When BaSn2O3 [Pca2_1] is calculated with SCAN, the calculated widest gap near the Fermi level is 1.688 eV and the calculated gap between filled and empty levels is 1.688 eV.
We ran HSE06 on Mg3CdZn2O6 [C222] and found that its calculated widest gap near the Fermi level is 3.189 eV and its calculated gap between filled and empty levels is 3.189 eV.
We ran r2SCAN on phosphorus at the sulfur position (site 3 of 4) in Mg3Zn3S4Se2 [P3m1] (6.25% P doping) (remark: doubtful: the moment doesn't fit the electron count, so bands are partly filled on this k-mesh) and found that its calculated widest gap near the Fermi level is 2.316 eV and its calculated gap between filled and empty levels is 0.000 eV.
When In6GaAs5Sb2 [Cm] is calculated with PBEsol0+SOC, the calculated widest gap near the Fermi level is 0.967 eV and the calculated gap between filled and empty levels is 0.967 eV.
When a neutral hydrogen vacancy (site 2 of 2) in clinohedrite (CaH2ZnSiO5) (cell size N_atoms = 40) is calculated with HSE06, the calculated widest gap near the Fermi level is 2.901 eV, the calculated gap between filled and empty levels is 2.434 eV, the net spin moment of the cell is 1 μB and the largest spin moment on one atom is 0.352 μB.
When ZrSn3S4Se4 [C2/m] is calculated with GW (G0W0 from r²SCAN), the calculated widest gap near the Fermi level is 0.859 eV and the calculated gap between filled and empty levels is 0.859 eV.
We ran AM05 on lead at the barium position in barium uranate [Pbcm] (substituted fraction x = 1/4) and found that its calculated widest gap near the Fermi level is 2.059 eV and its calculated gap between filled and empty levels is 2.059 eV.
Experimentally, undoped Ca4Bi6O13 (Amm2) has a band gap of 2.82 eV (powder, diffuse reflectance). We ran BEEF-vdW on a neutral O vacancy (site 1 of 5) in Ca4Bi6O13 [Amm2] (46-atom cell) and found that its calculated widest gap near the Fermi level is 1.388 eV and its calculated gap between filled and empty levels is 1.388 eV.